Calculated properties

HfZr2Si3N8 (P1) was studied in PBEsol, where its mean electronic relative permittivity equals 7.035 and its long-wavelength refractive index (mean over directions) equals 2.652. Within r2SCAN, ordered Si1.5Ge1.5N4 (Pm) is found to have a mean electronic relative permittivity of 4.382. Within PBEsol, CrNa2O4 (Cmcm) is found to have a mean electronic relative permittivity of 2.893 and a long-wavelength refractive index (mean over directions) of 1.701. In the lab, it shows a refractive index of 1.765 (powder, at 589 nm, least principal value, grain immersion in white light). Si2GeO6 (C2) was studied in PBE, where its mean electronic relative permittivity equals 2.617 and its long-wavelength refractive index (mean over directions) equals 1.618. Na3SbSe2S2 (Fmm2) was studied in AM05, where its mean electronic relative permittivity equals 5.193 and its long-wavelength refractive index (mean over directions) equals 2.279. Ga3AlSc2As6 (P31m) was studied in PBEsol (remark: doubtful), where its mean electronic relative permittivity equals 11.94. Within PBEsol, Mg3Si2GeN3P3 (P31m) is found to have a mean electronic relative permittivity of 7.499 and a long-wavelength refractive index (mean over directions) of 2.738. Within PBEsol, ordered Mg0.75Zn0.25F2 (Immm) is found to have a mean electronic relative permittivity of 2.125 and a long-wavelength refractive index (mean over directions) of 1.458. Within PBE, GaAlSc2N4 (Cm) is found to have a mean electronic relative permittivity of 8.765 and a long-wavelength refractive index (mean over directions) of 2.961. Within PBEsol, NbTaLi2O6 (R3) is found to have a mean electronic relative permittivity of 5.314, a long-wavelength refractive index (mean over directions) of 2.305 and a birefringence (extraordinary less ordinary index) of -0.002. BiSbV2O8 (P422) was studied in PBEsol (remark: doubtful), where its mean electronic relative permittivity equals 11.18 and its long-wavelength refractive index (mean over directions) equals 3.344. ordered NaBr0.5Cl0.5 (P4/mmm) was studied in PBEsol, where its mean electronic relative permittivity equals 2.751, its long-wavelength refractive index (mean over directions) equals 1.659 and its birefringence (extraordinary less ordinary index) equals -0.006. Zn2Li2AsP (P-4m2) was studied in PBE (remark: doubtful), where its mean electronic relative permittivity equals 11.33 and its long-wavelength refractive index (mean over directions) equals 3.365. Sr2H3NO6 (P-62m) was studied in PBEsol, where its mean electronic relative permittivity equals 2.923, its long-wavelength refractive index (mean over directions) equals 1.710 and its birefringence (extraordinary less ordinary index) equals -0.087. YNaSeS (Cm) was studied in PBEsol, where its mean electronic relative permittivity equals 5.793 and its long-wavelength refractive index (mean over directions) equals 2.407. Within PBEsol, GaBAsN (Cm) is found to have a mean electronic relative permittivity of 10.38 and a long-wavelength refractive index (mean over directions) of 3.221. KH2P (P21/m) was studied in PBE, where its mean electronic relative permittivity equals 3.180 and its long-wavelength refractive index (mean over directions) equals 1.783. SnHfS4 (P2_1) was studied in PBEsol (remark: doubtful), where its mean electronic relative permittivity equals 13.70 and its long-wavelength refractive index (mean over directions) equals 3.701. KSbO3 (R-3) was studied in PBE, where its mean electronic relative permittivity equals 3.215, its long-wavelength refractive index (mean over directions) equals 1.793 and its birefringence (extraordinary less ordinary index) equals -0.207. Ge2ZrTiO8 (C222) was studied in PBEsol, where its mean electronic relative permittivity equals 4.825 and its long-wavelength refractive index (mean over directions) equals 2.196. Al2GaScN4 (Pm) was studied in r²SCAN+D3(BJ), where its mean electronic relative permittivity equals 5.113 and its long-wavelength refractive index (mean over directions) equals 2.261. zinc-blende GaN (F-43m) was studied in PBE, where its mean electronic relative permittivity equals 6.163. In the lab, GaN (F-43m) shows an electronic permittivity of 5.35 (zinc blende, single crystal, 300 K). Li4AgCl3Br2 (Immm) was studied in r2SCAN, where its mean electronic relative permittivity equals 3.339 and its long-wavelength refractive index (mean over directions) equals 1.827. SnTlCsCl6 (F-43m) was studied in PBEsol, where its mean electronic relative permittivity equals 3.470, its long-wavelength refractive index (mean over directions) equals 1.863 and its birefringence (extraordinary less ordinary index) equals 0.000.